Computed values

According to LDA, WMoO6 (Pm) (remark: doubtful) has a directional harmonic mean hole mass ⟨1/mh*⟩⁻¹ of 1.733 m_0. At the PBEsol level, N substituting for C (site 2 of 2) in Nb4C3 (R-3m) (1 in 12) shows a unit-cell parameter a of 3.123 Å, a c lattice constant of 30.31 Å, a ⟨dNN⟩ (dopant site, 6-fold coordination) of 2.251 Å and a ΔV_atom/V_atom of -0.180 %. At the PBE level, SiC (carborundum) (C2) shows a density of electronic states g(E) within roughly 0.4 eV on either side of the Fermi level of 0.196 states/eV per atom. At the PBE level, TiWAl4 (I-4m2) shows a density of electronic states g(E) within roughly 0.4 eV on either side of the Fermi level of 0.615 states/eV per atom. At the PBE+D3 level, ordered Si0.75Ge0.25O2 (Immm) (remark: doubtful: it includes the strain energy of another functional's geometry) shows an enthalpy of formation of -2.36 eV/atom. According to EAM (force field), a (111) slab of Ag (elemental silver) (12.0 Å thick film) has a specific surface energy of 0.62 J/m2. Experimentally, Ag (Fm-3m) has a mean surface energy of 1.13 J/m² (solid-vapor interface). According to PBEsol, a Te-for-Sb substitution (TeSb) in Al3As2Sb (P3m1) (substituted fraction x = 1/4) has a unit-cell parameter a of 4.144 Å, a c lattice constant of 10.08 Å, a ⟨dNN⟩ (dopant site, 4-fold coordination) of 2.704 Å and a ΔV_atom/V_atom of 0.309 %. At the SevenNet-l3i5 (machine-learned potential) level, Au6SbAsS6 (R3) shows a transverse wave speed cT in a polycrystalline solid of 1.001 km s⁻¹ and a ΘD (elastic) of 116.2 K. At the revPBE level, a (001) slab of rock-salt tin monophosphide (11.2 Å thick film) shows a work function φ of 4.37 eV. According to HSE06, a (110) slab of alpha-copper indium selenide (4.1 Å thick film) has an ionization potential (IP) of 5.84 eV. Experimentally, CuInSe2 (I-42d) has an ionisation energy of 5.65 eV (single crystal, (011) face, photoelectron spectroscopy). At the optB86b-vdW level, a (11-20) slab of InBP2 (P3m1) (7.2 Å thick film) shows an ionization potential (IP) of 5.01 eV. According to SevenNet-0 (machine-learned potential), PdNiGeSi (P21/m) has a mean atomic volume of 14.5 Å³/atom. At the AM05 level, the (001) surface of rock-salt TiN (Fm-3m) (12.8 Å film) shows a density of electronic states g(E) within roughly 0.2 eV on either side of the Fermi level of 0.358 states/eV per atom. At the LDA level, a (11-20) slab of Ge3SSeTe (P3m1) (4.0 Å thick film) shows an electron affinity χ of 4.16 eV. According to PBE0@PBE, a (001) slab of ZnP2O6 (zinc metaphosphate) (C2/c) (9.5 Å thick film) has an electron affinity χ of 3.87 eV. According to PBEsol, HgZnTe2 (P-4m2) has a calculated energy gap between occupied and unoccupied states of 0.000 eV. According to optB88-vdW, a Si-for-Al substitution (SiAl) (site 3 of 3) in ordered In0.5Al0.5P0.5Sb0.5 (P1) (substituted fraction x = 1/6) (remark: doubtful) has a substitutional energy of 1.81 eV. At the rev-vdW-DF2 level, a Li-for-Ga substitution (LiGa) in TiCu6Ga (P4/mmm) (substituted fraction x = 1/4) (remark: doubtful: it includes the strain energy of another functional's geometry) shows a substitutional energy of 0.28 eV. At the PBE+D3(BJ) level, a nanosheet of ordered InSe0.75S0.25 (Cm) (thickness of 2 layers) (remark: doubtful) shows an electron affinity χ of 4.56 eV. According to LDA, a W-for-Ta substitution (W(Ta)) in VTaC2 (R-3m) (substituted fraction x = 1/7) has a substitutional energy of 1.44 eV. According to vdW-DF-cx, In substituting for Mo (site 1 of 3) in Mo3ReSe8 (Pmm2) (1 in 6) has a density of electronic states g(E) within roughly 0.4 eV on either side of the Fermi level of 0.551 states/eV per atom. According to TPSS, Ti substituting for Y in YNbO4 (P2/c) (1 in 4) has a net μ_spin per cell of 1 Bohr magnetons and a largest atomic spin magnetic moment of 0.827 Bohr magnetons. At the PBE level, the (10-10) surface of TaN (P-62m) (7.4 Å film) shows a work function φ of 4.29 eV. As measured, TaN (phase not stated) has a work function of 4.3 eV (film, approximate, gate metal). At the PBE+D3(BJ) level, a (100) slab of orthorhombic copper germanium selenide (Imm2) (6.0 Å thick film) (remark: doubtful: it includes the strain energy of another functional's geometry) shows a specific surface energy of 0.56 J/m2.